Simulation summary

[PBEsol] SrAg2PbS4 (I222), on the lattice of SrAg2GeS4: electronic DOS in a window of about ±0.2 eV centered on the Fermi energy = 0.448 states/eV per atom
[PBEsol] tetragonal Al₃InP₂As₂ (P-4m2), +1% uniaxial strain parallel to [110]: theoretical energy band gap = 1.2 eV
[r²SCAN] t-ZrO₂, +1% uniaxial strain parallel to [100] (remark: without LO-TO splitting): maximum zone-center phonon frequency (no LO-TO splitting) = 647 cm⁻¹; vs measured: unstrained ZrO2 (tetragonal, P42/nmc): highest zone-centre phonon = 648 cm⁻¹ (powder, Raman spectroscopy)
[r²SCAN] rhombohedral Zr₂Nb₂C₃ (R3m): V/N = 14 Å3/atom
[GW (G₀W₀@PBEsol)] trigonal Al₂GaAs₃ (P3m1), biaxially strained by +0.8% in the (11-20) plane: theoretical minimum vertical band gap = 1.757 eV
[PBEsol+DMFT] monoclinic V₅NbN₃ (Cm): max. long-lived d moment (PM state) = 0.176 μ_B, instantaneous d-shell moment (maximum over sites) = 1.825 μ_B, quasi-particle mass in units of the bare band mass = 1.293
[r²SCAN] trigonal GaIn₂NSb₂ (P3m1), biaxially strained by +1.5% in the (11-20) plane: strain perpendicular to the (11-20) plane = -1.395 %
[TPSS] BaMgIn2 (Fm-3m): formation energy per atom = -0.3 eV/atom
[HSE06+BSE] tetragonal Pb₂CsF₅ (I4/mmm), +1.6% strain along [100], no Poisson relaxation: n at 589 nm including e–h interaction = 2.013
[r2SCAN+SOC] tetragonal ordered Ba₀.₅Ca₁.₅Ag (P4mm): electronic DOS in a window of about ±0.4 eV centered on the Fermi energy = 0.836 states/eV per atom
[HSE06] tetragonal CdMgSi₂P₄ (I-4), biaxially strained by +1.2% in the (001) plane (remark: without LO-TO splitting): maximum zone-center phonon frequency (no LO-TO splitting) = 489 cm⁻¹
[GAM] cubic Ga₇Zr (Fm-3m): formation energy per atom = -0.4 eV/atom